| Crystal | Symmetry | System | observed | Method | Remark | Result |
|---|---|---|---|---|---|---|
| Ba2Rh2Al | #166 | - | - | HSE06 | - | calculated bandgap energy 0.00 eV |
| SrLa | #129 | - | - | revTPSS | - | volume per atom 43.6 Å³/atom |
| TiNbAlC | #164 | - | - | WC | - | calculated bandgap energy 0.00 eV |
| AlB2-type NbB2 | - | biaxially strained by +0.8% in the (10-10) plane | - | PET-OMAD-S (machine-learned potential) | without LO-TO splitting | highest optical phonon frequency at Γ 770 cm-1 |
| Gd3AlC | Pm-3m | - | - | r²SCAN | - | DOS near E_F (about ±0.2 eV) 0.496 states/eV per atom; spin polarization ratio near the Fermi energy -31.37 %; maximum atom-resolved spin moment 7.016 μ_B |
| Cs2HgSe | #225 | - | - | vdW-DF | - | formation energy -1.11 eV/atom |
| ScTi2Si2 | P4/mbm | - | - | GGA-PBEsol | - | DOS near E_F (about ±0.2 eV) 1.036 states/eV per atom; modulus of rigidity (Hill average) 93.28 GPa; aggregate Young's modulus Y (VRH) 225.8 GPa; elastic stiffness c11 282.3 GPa; elastic stiffness c12 53.18 GPa; elastic stiffness c13 84.71 GPa |
| β-Nb2N | - | - | a = 5.267, c = 4.987 Å; Nb2N (hexagonal, P63/mmc): density = 8.31 g/cm³ (theoretical (X-ray) density) | r²SCAN | - | ρ 8.210 g cm⁻³; avg. NN distance r_NN 2.160 Å; cell parameter a 5.302 Å; c-axis lattice parameter 4.980 Å; mean distance between the niobium site and the 3 closest atoms 2.164 Å |